Simulation summary

According to SCAN, Mg2NiCu (No. 225) has a D(E) averaged from about 0.2 eV below to about 0.2 eV above EF of 0.409 states/eV per atom and a ⟨vF⟩ of 7.926 10⁵ m/s. According to PBEsol, RhCo2Ni2Al5 (No. 123) has an E_f of -0.72 eV atom⁻¹. According to MACE-MPA-0 (machine-learned potential), Sr2LuSbO6 (No. 12) has a cell volume per atom of 14.0 Å^3/atom. At the r2SCAN+D4 level, Xe (No. 229) shows a ΔE vs. FCC of 7.52 meV/atom. According to G0W0+BSE, NaGaCl3Br (No. 8) has an Eb (lowest direct exciton) of 1.670 eV, a lowest optically allowed excitonic transition energy of 5.834 eV and a BSE refractive index at 589 nm of 1.671. According to PBEsol, ZrNbGa (No. 139) (ε_[110] = +3%, uniaxial) has a cell volume per atom of 18.8 Å^3/atom. According to HSE06, Hg2MgSeTe2 (No. 156) has a calculated band gap of 0.60 eV. According to r²SCAN, LiNbO3-type ZnGeO3 (-1.6% isotropic strain within the (11-20) plane) has a calculated direct gap Eg,dir of 2.596 eV. At the HSE06 level, NiSbO2 (No. 20) (in the ferromagnetic phase) shows a calculated band gap of 0.00 eV. At the PBEsol level, MgIn2SiN4 (No. 121) shows a bulk elastic modulus of 155 GPa. At the B3LYP level, Cu2Cr2O7 (No. 12) shows a calculated band gap of 0.90 eV. According to HSE06, β-cristobalite SiO2 (No. 122) has a calculated direct gap Eg,dir of 7.612 eV. Experiment gives SiO2 (P42/mnm) an optical gap of 8.75 eV (single crystal, 290 K, optical absorption threshold).